Task: estimate the LDA result for Co3PtAl4 (Pmmm) (on the lattice of Ru3PtAl4).
Answer: magnetization M 0.2 μ_B/atom

Task: estimate the PBEsol result for Ti6CrSb2 (Amm2) (-1% uniaxial strain along [001]).
Answer: largest Sb–ligand distance in the first coordination shell 2.826 Å and ⟨ε⊥⟩ 0.443 %

Q: What does LDA give for CeNi₂In (Fm3̄m) (at the lattice parameters of CeAu₂In)?
A: The magnetization M is 0.0 μ_B/atom.

Q: What does PBEsol+D3(BJ) give for LiAgB2S4 (I-4) (+1.12% shear strain between [110] and [001])?
A: The theoretical energy gap is 2.0 eV.

When BaO (6-coordinated, Fm-3m) is measured, the bulk modulus is 66.2 GPa.
Task: estimate the PET-OMAD-S (machine-learned potential) result for B8 BaO.
Answer: bulk modulus B0 71 GPa

Task: estimate the LDA result for Mn₃PtNi₂ (Pmma).
Answer: magnetization M 2.1 μ_B/atom

When CO2 (Pa-3) is measured, the volume is 14.82 Å³/atom (150 K, diffraction).
Q: What does PET-OMat-S+D3(BJ) (machine-learned potential) give for CO₂ (Pbcn)?
A: The mean atomic volume is 15 Å³/atom.

When SiC (α, P63mc) is measured, the band gap is 3.1 eV (0 K).
Task: estimate the r²SCAN result for 27H-SiC.
Answer: theoretical energy gap 2.3 eV